r2SCAN+rVV10 run on AgLaSb2 (P4/nmm, tetragonal) finished: volume = 26.4 Å³ per atom
r2SCAN run on Zr3Sc7Cs3S15 (Cm, monoclinic) finished: volume = 24.5 Å³ per atom
r2SCAN run on Al2BeSi34C36 (Cm, monoclinic) finished: volume = 10.3 Å³ per atom
r2SCAN run on Ta2Sr2O7 (Cmcm, orthorhombic) finished: volume = 14.0 Å³ per atom; vs measured: Ta2Sr2O7 (Cmc21): volume = 13.84 Å³/atom (diffraction)
r2SCAN+rVV10 run on Al13MgNaTe20 (P1, triclinic) finished: volume = 31.7 Å³ per atom
PBEsol run on LaPdSe (P63/mmc) finished: volume = 21.8 Å³ per atom
r2SCAN run on C1b NiMnSb finished: volume = 17.0 Å³ per atom; vs measured: volume = 17.23 Å³/atom (diffraction)
r2SCAN run on CsSc3Hf2N6 (P-3m1) finished: volume = 13.3 Å³ per atom